formula; space group; functional; result; measured
chalcopyrite AgInSe2; I-42d; DFT-r2SCAN; "elastic constant C44 19.01 GPa; Poisson's ratio (Hill average) 0.378; longitudinal speed of sound in a polycrystal 3.508 km/s; transverse speed of sound in a polycrystal 1.555 km/s; elastic Debye temperature 171.9 K"; longitudinal speed of sound 3.296 km/s (tetragonal chalcopyrite, ceramic, ultrasonic resonance interference), transverse speed of sound 1.51 km/s (by ultrasonic resonance interference, on a polycrystal), Debye temperature 138 K (chalcopyrite, single crystal)
Ge4 Ni3 Y2 Zn1; P-4m2; DFT-PBEsol; density of states within about 0.4 eV of the Fermi level 0.402 states/eV per atom; -